At the PBEsol level, Cd5SeTe4 (010) in R3m, #160 (9.1 Å slab) shows a valence band maximum below the vacuum level of 5.35 eV.
According to r²SCAN, ScTa3Re2 in Imm2, #44 has a mean atomic volume of 18.0 Å^3/atom.
According to PBE, MnVO4 (100) in Cmmm, #65 (12.7 Å slab) has a near-Fermi-level density of states (DOS, window half-width ≈ 0.2 eV) of 0.327 states/eV per atom, a spin polarization P close to the Fermi level of 77.04 % and a highest spin magnetic moment among all atomic sites of 2.691 Bohr magnetons.
At the PBEsol level, Pd2Au3Ag (100) in C2/m, #12 (4.6 Å slab) shows a surface formation energy of 1.23 J/m².
According to PBE, the (010) surface of Ta2O5 in Cmmm (6.5 Å film) has a valence band maximum below the vacuum level of 5.56 eV.
As measured, BaCl2 (Fm-3m) has a volume of 32.95 Å³/atom (diffraction). According to PET-OMAD-S (machine-learned potential), cubic barium chloride has a mean atomic volume of 31.7 Å^3/atom.
At the PBE level, Ta substituting for Mo in a sheet of MoSSe (1 in 12) shows a length of lattice vector a of 3.271 Å, a vertical distance between the top and bottom atoms of 3.233 Å, a ⟨d⟩ from the doped site to its 6 NNs of 2.522 Å and a per-atom area change ΔA/A0 of 1.338 %.
At the PET-OMat-S+D3(BJ) (machine-learned potential) level, a neutral Sb antisite on the Bi site (SbBi) in BiSbTe3 in R3m, #160 (relative to the pure elements, supercell of 35 atoms) shows an E_form of 0.23 eV.
At the WC level, tetragonal lanthanum oxychloride (100) in P4/nmm, #129 (6.2 Å slab) shows a valence band maximum below the vacuum level of 5.35 eV.
At the PBEsol level, a neutral missing Ir atom (VIr) in LaIr3Ge2 in P6/mmm, #191 (relative to the pure elements, supercell of 36 atoms) shows an E_form of 1.46 eV.
According to HSEsol, a two-dimensional crystal of Ge2AsP (remark: doubtful) has an electron affinity χ of 3.69 eV.
According to r²SCAN, alpha-tin monoxide (+0.5% biaxial strain in the (001) plane) has a near-Fermi-level density of states (DOS, window half-width ≈ 0.4 eV) of 0.027 states/eV per atom.
At the PBEsol level, a neutral missing Cu atom (VCu) (site 2 of 3) in PtCu3Al8 in C222, #21 (simulation box of 36 atoms) shows a near-Fermi-level density of states (DOS, window half-width ≈ 0.4 eV) of 0.376 states/eV per atom.
At the PET-OMat-S (machine-learned potential) level, a neutral Zr vacancy in Hf2ZrMoPb2 in C2/m (36-atom cell, from the pure elements) shows an E_form of 2.07 eV.
At the HSEsol level, a neutral missing Mg atom (VMg) in normal spinel magnesium orthotitanate (simulation box of 28 atoms) shows a theoretical largest spacing between adjacent energy levels near the Fermi level of 4.287 eV, a theoretical highest occupied to lowest unoccupied eigenvalue gap of 0.404 eV, a net spin magnetic moment per cell of 2 Bohr magnetons and a highest spin magnetic moment among all atomic sites of 0.400 Bohr magnetons.
According to PBEsol, LiAuAsCl (010) in Pmmn, #59 (7.1 Å slab) has a vacuum work function of 4.81 eV.